First-principles data

Q: What does PBE+SOC give for AlGa₃N₄ (P-43m, No. 215) (uniaxial strain ∥ [111]: +1%, transverse dimensions constant)?
A: The calculated minimum vertical band gap is 2.134 eV.
Experimentally, AlGa3N4 (alloy, P63mc) has a band gap of 3.95 eV (film, 106 nm, 300 K, spectroscopic ellipsometry).

Q: What does DFT (LDA) give for HfTe2 (P-3m1)?
A: The density of electronic states g(E) within roughly 0.2 eV on either side of the Fermi level is 0.311 states/eV per atom and the avg. Fermi velocity vF is 5.563 10⁵ m/s.

Q: What does DFT-PBEsol give for CrLi₂Se₂ (P-4m2, No. 115)?
A: The unit-cell edge length a is 4.134 angstrom, the c-axis lattice parameter is 5.975 angstrom, the theoretical density is 3.639 g/cm3 and the ⟨dNN⟩ is 2.524 angstrom.

Task: estimate the DFT-PBE result for L21 AlFe₂Mn.
Answer: atomic volume 11.5 Å3/atom

Q: What does DFT-PBE give for antiperovskite GaFe₃C ((111)-layered antiferromagnetic order) (remark: doubtful)?
A: The theoretical density is 7.505 g/cm3.

Task: estimate the SevenNet-0 (machine-learned potential) result for Zr₂SrBaO₆ (P-6m2, No. 187).
Answer: atomic volume 17.1 Å3/atom

Task: estimate the PBE+D3(BJ) result for Pt₃Se₂Te₄ (C2/m, No. 12) (ordering with C2/m symmetry, 39% of pairs unlike).
Answer: atomic volume 23.1 Å3/atom

Q: What does DFT-PBE give for VTa₅C₂N₄ (Cm, No. 8)?
A: The theoretical density is 12.46 g/cm3, the ⟨dNN⟩ is 2.055 angstrom, the unit-cell edge length a is 10.43 angstrom, the lattice constant b is 5.835 angstrom, the c-axis lattice parameter is 5.215 angstrom and the conventional unit-cell parameter β is 119.5 deg.